crystal  space group  system  theory  calculated minimum vertical band gap [eV]  observed
C4H5BrClN3  P-1  -  HSE06+D3  3.546  -
C18H14O2Se2  P-1  -  GW (G0W0 from r²SCAN)  2.407  -
N2O  Pnma  [001], [100] shear strain component = +1.12%  DD-r²SCANH  11.01  -
Nb2TaPO10  Cm  at 8 GPa  r²SCAN0  4.968  -
anatase-type ZrO2  I41/amd  -  HSE06  5.827  ZrO2 (monoclinic, P21/c): smallest direct gap 5.3 eV (electron energy loss spectroscopy)
C7H5NS5  P-1  -  HSE06+D3(BJ)  1.938  -
TiZrGe2O8  I-4  (001) in-plane biaxial strain of +1.2%  TM  2.752  -
AuLaSeSO8  P3m1  -  TM  1.712  -
IrKS2  R-3m  -  LDA (VWN)  1.212  -
SnCd4SiO8  P3m1  -  HSE06  2.332  -
β-InSe  P63/mmc  +1% uniaxial strain along [0001]  HSE06+D3  1.343  unstrained InSe (P63/mmc): band gap 1.27 eV (300 K, optical absorption)
gamma-SeO2  Pmc21  -3% biaxial strain in the (001) plane  LDA  3.587  -